{"formula": "Ca2FeTaO6", "sg": "P4/mmm, No. 123", "xc": "PET-OMat-S (machine-learned potential)", "remark": "without LO-TO splitting", "highest optical phonon frequency at Γ [cm-1]": 779}
{"formula": "ordered Sn0.5Si0.5O2", "sg": "F-43m, No. 216", "xc": "MACE-MPA-0 (machine-learned potential)", "remark": "without LO-TO splitting", "highest optical phonon frequency at Γ [cm-1]": 1032}
{"formula": "Y2InVO7", "sg": "Cm, No. 8", "xc": "PET-OMat-S+D3(BJ) (machine-learned potential)", "remark": "without LO-TO splitting", "highest optical phonon frequency at Γ [cm-1]": 911}
{"formula": "ordered Cd0.5Zn0.5O", "sg": "R3m, No. 160", "case": "+3% biaxial strain in the (10-10) plane, other dimensions held", "xc": "PET-MAD-S 1.6 (machine-learned potential)", "remark": "without LO-TO splitting", "highest optical phonon frequency at Γ [cm-1]": 502}
{"formula": "AlB3N2P2", "sg": "Imm2", "xc": "PBE+D3(BJ)", "remark": "without LO-TO splitting", "highest optical phonon frequency at Γ [cm-1]": 1201}
{"formula": "CaF2-type NiSi2", "case": "+1.2% biaxial strain in the (001) plane", "xc": "PBE", "remark": "without LO-TO splitting", "highest optical phonon frequency at Γ [cm-1]": 330}
{"formula": "GeSb2Se4", "case": "2D form", "xc": "PET-OMat-S (machine-learned potential)", "remark": "without LO-TO splitting", "highest optical phonon frequency at Γ [cm-1]": 208}
{"formula": "HfN", "sg": "Fm-3m, No. 225", "case": "on the lattice of HfC", "xc": "PBEsol", "remark": "without LO-TO splitting", "highest optical phonon frequency at Γ [cm-1]": 436}
{"formula": "vacancy-ordered double perovskite Cs2SnCl6", "sg": "Fm-3m, No. 225", "case": "-1% biaxial strain in the (001) plane", "xc": "PBE", "remark": "without LO-TO splitting", "highest optical phonon frequency at Γ [cm-1]": 282, "experiment": "unstrained Cs2SnCl6 (vacancy-ordered double perovskite, Fm-3m): highest zone-centre phonon 308 cm⁻¹ (powder, Raman spectroscopy)"}
{"formula": "ZnSnO3", "sg": "R3m, No. 160", "case": "+2.4% biaxial strain in the (0001) plane", "xc": "rev-vdW-DF2", "remark": "without LO-TO splitting", "highest optical phonon frequency at Γ [cm-1]": 545}
{"formula": "NiAg", "sg": "R-3m, No. 166", "case": "at 1.5 GPa", "xc": "PET-OMat-S (machine-learned potential)", "remark": "without LO-TO splitting", "highest optical phonon frequency at Γ [cm-1]": 242}
{"formula": "CaZn2O3", "sg": "C2, No. 5", "xc": "rigid-ion Morse (force field)", "remark": "without LO-TO splitting", "highest optical phonon frequency at Γ [cm-1]": 611}
{"formula": "Y4P2Te3", "sg": "P-43m, No. 215", "xc": "PET-MAD-S 1.6 (machine-learned potential)", "remark": "without LO-TO splitting", "highest optical phonon frequency at Γ [cm-1]": 223}
{"formula": "Ti3HfCN3", "sg": "R3m", "xc": "GFN1-xTB (tight binding)", "remark": "without LO-TO splitting", "highest optical phonon frequency at Γ [cm-1]": 566}
{"formula": "CuBiF4", "sg": "Cmmm, No. 65", "xc": "PBE", "remark": "without LO-TO splitting", "highest optical phonon frequency at Γ [cm-1]": 384}
{"formula": "ordered Sc0.5In0.5N", "sg": "R-3m, No. 166", "xc": "r²SCAN", "remark": "without LO-TO splitting", "highest optical phonon frequency at Γ [cm-1]": 598}
{"formula": "CoAgCu3", "sg": "Imm2, No. 44", "xc": "MACE-MPA-0 (machine-learned potential)", "remark": "without LO-TO splitting", "highest optical phonon frequency at Γ [cm-1]": 216}
{"formula": "zinc-blende InN", "case": "+3% biaxial strain in the (111) plane", "xc": "PBE", "remark": "without LO-TO splitting", "highest optical phonon frequency at Γ [cm-1]": 422, "experiment": "InN (F-43m): highest zone-centre phonon 457 cm⁻¹ (film, Raman scattering)"}
{"formula": "β-GaS", "sg": "P63/mmc", "case": "+1.5% biaxial strain in the (0001) plane", "xc": "PET-OMAD-S+D3(BJ) (machine-learned potential)", "remark": "without LO-TO splitting", "highest optical phonon frequency at Γ [cm-1]": 357, "experiment": "unstrained GaS (β, P63/mmc): highest zone-centre phonon 357.6 cm⁻¹ (298 K, A1g mode, Raman)"}
{"formula": "RbY2CuS4", "sg": "Cmcm, No. 63", "xc": "PBEsol", "remark": "without LO-TO splitting", "highest optical phonon frequency at Γ [cm-1]": 335}
{"formula": "LiRuIn2", "sg": "Fm-3m, No. 225", "case": "+3% biaxial strain in the (110) plane", "xc": "PBEsol", "remark": "without LO-TO splitting", "highest optical phonon frequency at Γ [cm-1]": 366}
{"formula": "InTaS2Se2", "sg": "Pm, No. 6", "case": "+1% biaxial strain in the (100) plane, other dimensions held", "xc": "PBE+D3(BJ)", "remark": "without LO-TO splitting", "highest optical phonon frequency at Γ [cm-1]": 326}
{"formula": "Co2HfSi2", "sg": "I4/mmm, No. 139", "xc": "PBEsol", "remark": "without LO-TO splitting", "highest optical phonon frequency at Γ [cm-1]": 536}
{"formula": "CoNi3CuAl5", "sg": "P4mm, No. 99", "xc": "SevenNet-0 (machine-learned potential)", "remark": "without LO-TO splitting", "highest optical phonon frequency at Γ [cm-1]": 326}
{"formula": "sphalerite-type CdSe", "case": "-1.5% uniaxial strain along [001]", "xc": "PET-OMat-S (machine-learned potential)", "remark": "without LO-TO splitting", "highest optical phonon frequency at Γ [cm-1]": 156, "experiment": "unstrained CdSe (zincblende, F-43m): zone-centre TO phonon 169 cm⁻¹ (300 K)"}
{"formula": "InGaS2", "case": "sheet, on the lattice of InGaSe2", "xc": "PBE", "remark": "without LO-TO splitting", "highest optical phonon frequency at Γ [cm-1]": 285}
{"formula": "GeBi2Te4", "case": "2D form, +0.5% biaxial strain in its plane", "xc": "PBEsol", "remark": "without LO-TO splitting", "highest optical phonon frequency at Γ [cm-1]": 179}
{"formula": "ordered W0.5Mo0.5Co3", "sg": "P-6m2, No. 187", "xc": "EAM (force field)", "remark": "without LO-TO splitting", "highest optical phonon frequency at Γ [cm-1]": 294}
{"formula": "ordered In0.5Al0.5N", "sg": "Pmn21, No. 31", "xc": "PBEsol", "remark": "without LO-TO splitting", "highest optical phonon frequency at Γ [cm-1]": 721}
{"formula": "K2CaNI", "sg": "P4/mmm, No. 123", "xc": "PBE", "remark": "without LO-TO splitting", "highest optical phonon frequency at Γ [cm-1]": 366}
{"formula": "CoNiSi4", "sg": "P4/mmm, No. 123", "case": "-2% biaxial strain in the (001) plane", "xc": "PET-MAD-S 1.6 (machine-learned potential)", "remark": "without LO-TO splitting", "highest optical phonon frequency at Γ [cm-1]": 412}
{"formula": "SrPtSb", "sg": "P-6m2, No. 187", "case": "+1.5% biaxial strain in the (0001) plane, other dimensions held", "xc": "PBE", "remark": "without LO-TO splitting", "highest optical phonon frequency at Γ [cm-1]": 164}